- MoNiAl4 (space group I4/mmm): DFT-PBEsol lattice constant a 6.075 Å, lattice constant c 5.509 Å, density 4.288 g/cm³, mean distance to the nearest neighbour 2.552 Å, mean distance from Ni to its 10 nearest neighbours 2.592 Å
- InGa6As2Sb5 (space group R3m), neutral Sb-on-As antisite (next to 1 Ga and 3 In), 42-atom cell: DFT-r2SCAN density of states within about 0.4 eV of the Fermi level 0.039 states/eV per atom
- Ag3In2Sn (space group P4/mmm), Li_Ag (next to 4 Ag and 8 In), dopant: Li, 16.7%: AM05 density of states within about 0.4 eV of the Fermi level 0.326 states/eV per atom
- (001) LiH surface (space group Fm-3m), film 22.1 angstroms in thickness: DFT-r2SCAN distance between the film's outermost nuclei 20.22 Å
- La4HfZr3O14 (space group R-3m): MACE-MPA-0 (machine-learned potential) transverse speed of sound in a polycrystal 3.604 km/s, elastic Debye temperature 489.8 K
- L10 CoPt (space group P4/mmm), (110) surface, 9.5 Å film: DFT-r2SCAN (remark: doubtful: it includes the strain energy of another functional's geometry) surface energy 2.12 J/m²
- Al2In2AsSb3 (space group Cmm2): DFT-r2SCAN volume 30.4 Å³ per atom
- (001) CaGe surface (space group Cmcm), film 11.8 angstroms in thickness: DFT (LDA) surface energy 0.90 J/m²
- (010) HfZrO4 surface (space group Pc), film 5.0 angstroms in thickness: DFT-PBEsol ionization potential 7.26 eV
- (11-20) NiAs-type PtBi surface, film 8.7 angstroms in thickness: DFT-PBEsol density of states within about 0.2 eV of the Fermi level 0.525 states/eV per atom
- (0001) beta-Sn3N4 surface, film 5.2 angstroms in thickness: PBE+D3 work function 5.67 eV
- GeSi5N8 (space group I-4), Va_Si[0] (site 1 of 2), periodic cell with 28 atoms: DFT-PBE (remark: doubtful) largest spin moment on one atom 0.480 μB
- (101) AuTl2 surface (space group I4/mcm), film 8.9 angstroms in thickness: SevenNet-0 (machine-learned potential) surface energy 0.19 J/m²
- SrScB4C4 (space group P4/m), Nb substituting for Sc, 1 in 4: SevenNet-0 (machine-learned potential) substitution energy 2.35 eV
- IrPt2Cu3 (space group P3m1), Ga_Pt (next to 6 Cu and 6 Pt), dopant: Ga, 25%: DFT-PBEsol (remark: doubtful) net spin moment of the cell 0.009 μB
- 1T-PtSe2 (space group P-3m1), neutral F interstitial, 27-atom cell, Se-rich: PET-MAD-S 1.6 (machine-learned potential) (remark: doubtful: it includes the strain energy of another functional's geometry) defect formation energy 0.04 eV
- 15R-SiC, N_C (site 2 of 5), 1-in-20 replacement: DFT-PBEsol substitution energy -0.43 eV
- (100) monoclinic AlGaO3 surface, film 11.8 angstroms in thickness: HSE06@PBE computed band gap 4.74 eV [measured: AlGaO3 (alloy, R-3c): band gap 6.45 eV (film, XPS energy-loss onset)]
- CuC2N2S2 (space group P-1), B_C, dopant: B, 25%: r²SCAN+D3(BJ) (remark: doubtful: the average over energy may be far from the value at the Fermi level itself, and can even change the other way) density of states within about 0.4 eV of the Fermi level 0.287 states/eV per atom
- HfSi2N4 (space group Pm): DFT-PBE volume 12.5 Å³ per atom
- V5B2Si (space group Fmmm), C_B, 1-in-8 replacement: DFT-PBEsol density of states within about 0.4 eV of the Fermi level 0.434 states/eV per atom
- Si (space group C2/m), (001) surface, 11.0 Å film, hydrogen-capped: vdW-DF-C09 ionization potential 5.02 eV
- Ag2CeYSe4 (space group C2/m), Va_Se[0] (next to 3 Ag, 1 Ce and 2 Y), periodic cell with 32 atoms: DFT-PBEsol (remark: doubtful: the moment doesn't fit the electron count, so bands are partly filled on this k-mesh) net spin moment of the cell 3.642 μB, largest spin moment on one atom 0.927 μB
- Be4Zn6SeS3Te6 (space group Pm): revPBE hole mass (harmonic mean over directions) 0.290 m_e
- CdI2-type PtO2, two-dimensional structure, 1 layer thick: WC (remark: doubtful: it includes the strain energy of another functional's geometry) energy of formation -0.52 eV per atom
- (11-20) NbP surface (space group P-6m2), film 8.2 angstroms in thickness: DFT-r2SCAN density of states within about 0.2 eV of the Fermi level 0.458 states/eV per atom
- Ir2PdNiSi4 (space group Pm): DFT-PBE density of states within about 0.4 eV of the Fermi level 0.271 states/eV per atom
- InGaAl2O6 (space group R3), Sn_Al (site 2 of 2), 1-in-8 replacement: DFT-PBE substitution energy 5.59 eV
- (100) HfNiSi2 surface (space group Pmn21), film 7.7 angstroms in thickness: DFT-PBEsol surface energy 1.60 J/m²
- (010) CoAgSn2 surface (space group Pmn21), film 20.7 angstroms in thickness: DFT-PBE density of states within about 0.2 eV of the Fermi level 0.602 states/eV per atom
- CuPt-ordered InGaSb2 (space group R3m), (11-20) surface, 8.9 Å film: PET-MAD-S 1.6+D3(BJ) (machine-learned potential) surface energy 0.59 J/m²
- (11-20) Al2PAs surface (space group R3m), film 4.0 angstroms in thickness: HSE06@PBE ionization potential 6.29 eV